Simulation summary

Within r2SCAN+rVV10, Ta4ReTe10 (Cm) (-2% biaxial strain in the (001) plane) is found to have a density of states within about 0.4 eV of the Fermi energy of 0.462 states/eV per atom, a strain energy per atom of 6.396 meV/atom and an average in-plane stress (tensile positive) of -1.869 GPa.
Within rVV10, C6H4Br2O2S (Pc) (-2% biaxial strain in the (001) plane) is found to have a strain energy per atom of 0.866 meV/atom and an average in-plane stress (tensile positive) of -0.555 GPa.
Within PBEsol+DMFT, CoPdNi4 (C2/m) is found to have a calculated E_gap of 0.00 eV.
Within AK13, MgGa2SiN4 (Pmm2) is found to have a calculated minimum vertical band gap of 2.436 eV.
LuScC3N6 (Cm) was studied in DFT-r2SCAN, where its CBM effective mass equals 0.94 m₀.
ZrPt2In (P4_2/mmc) was studied in DFT-PBEsol, where its density of states within about 0.4 eV of the Fermi energy equals 0.652 states/eV per atom.
Experiment gives unstrained Al2SiO5 (P-1) a volume of 9.19 Å³/atom (diffraction). Within PET-OMat-S (machine-learned potential), kyanite (Al2SiO5) (+1.5% uniaxial strain along [010]) is found to have a V/N of 9.6 Å³/atom.
Within DFT-r2SCAN, RbMgAuTe2 (I-4m2) is found to have an E_form of -0.87 eV atom⁻¹.